Calculated properties

Crystal & Space group & Case & Method & Remark & Volume per atom [Å³ per atom] & expt. \\
\hline
MnCu₄S₅ & I-4 & - & DFT (PBEsol) & - & 16.9 & - \\
C8H8N18O8 & P-1 & +2% biaxial strain in the (001) plane & r2SCAN+D3(BJ) & - & 10.2 & unstrained C8H8N18O8 (P-1): volume = 10.31 Å³/atom (85 K, diffraction) \\
beta-molybdenum ditelluride & - & - & rev-vdW-DF2 & - & 25.5 & MoTe2 (P63/mmc): volume = 24.96 Å³/atom (diffraction) \\
C₄H₁₂F₄O₂Se₂Sn₂ & P-1 & - & r2SCAN+D3(BJ)-ATM & - & 11.9 & - \\
Pt₅Zn₃ & Cmmm & - & MACE-MPA-0 (machine-learned potential) & - & 14.9 & - \\
CsKTl2Se4 & I422 & I422 order with 100% unlike pairs & DFT (r2SCAN) & - & 32.5 & - \\
SrPd₅ & F-43m & - & HISS & - & 18.1 & SrPd5 (P6/mmm): volume = 18.66 Å³/atom (diffraction) \\
La₃Ag₃Si₂Ge & P-62m & - & DFT (PBEsol) & - & 22.1 & - \\
titanium dichloride & Fmm2 & - & DFT (LDA) & - & 18.1 & - \\
Ga3Al3Sb2PAs3 & Cm & +1.5% uniaxial strain along [100] & PET-MAD-S 1.6+D3(BJ) (machine-learned potential) & - & 24.1 & - \\
CrPt₂In & P4/mmm & (001) in-plane biaxial strain of +2.4% & DFT (r2SCAN) & - & 16.6 & - \\
RbPbI3 & R-3c & - & DFT (r2SCAN) & - & 48.1 & - \\
FePdN2 & I-42d & - & DFT (PBEsol) & - & 10.8 & - \\
Na₄Co₇O₁₆ & P2₁ & - & DFT (PBEsol) & - & 10.7 & - \\
Pt₂PdTeSe₅ & Cm & - & hybrid DFT (HSE06) & doubtful: it relaxed to a cell whose proportions differ from the given one's by over 8% & 21.9 & - \\
TiTa2Ge6 & C222 & +0.8% uniaxial strain along [001] & DFT (PBEsol) & - & 15.7 & - \\
Nb3Co2NiSi3 & P3m1 & -1% uniaxial strain along [0001] & SevenNet-l3i5 (machine-learned potential) & - & 15.2 & - \\
SnZn₄Se₅ & I4/mmm & - & PET-MAD-S 1.6 (machine-learned potential) & - & 20.5 & - \\
Nb₂Pt₃ & P3m1 & external pressure of 12 GPa & DFT (r2SCAN) & - & 15.6 & - \\
TiPt₄Al₃ & P4/mmm & - & DFT (PBEsol) & - & 14.6 & - \\
MoInOF₂ & P4/mmm & - & vdW-DF-cx & - & 14.4 & - \\
Cu₈SF₆ & R-3 & - & PET-MAD-S 1.6+D3(BJ) (machine-learned potential) & doubtful: it relaxed to a cell whose proportions differ from the given one's by over 8% & 11.9 & - \\
Mo10B4AsP & I422 & -2% uniaxial strain along [100] & DFT (r2SCAN) & - & 12.5 & - \\
C₂₈H₁₆N₂ & C2/c & external pressure of 1.5 GPa & r2SCAN+D3(BJ) & - & 9.1 & C28H16N2 (C2/c) at ambient pressure: volume = 10.38 Å³/atom (190 K, diffraction) \\
ScRh₂PtB & P4/mmm & - & DFT (PBEsol) & - & 13.9 & - \\
MnAl6Sn2 & P-62m & - & MACE-MPA-0 (machine-learned potential) & - & 18.4 & - \\
Cs2NaBiBr6 & Fm-3m & - & BEEF-vdW & - & 40.3 & - \\
Hf₃TiCu₆ & Amm2 & - & DFT (r2SCAN) & - & 15.1 & - \\
W3CrO12 & Cm & - & DFT (PBEsol) & - & 13.6 & - \\
Fe2Ni9Pb & P4/mmm & - & rVV10 & - & 12.3 & - \\
TaMoRu₂Ni₂Si₆ & Cm & - & DFT (r2SCAN) & - & 14.9 & - \\
Ni₇PtSn₈ & P-3m1 & under uniaxial strain of -0.75% in the [1-100] direction & DFT (PBEsol) & - & 17.2 & - \\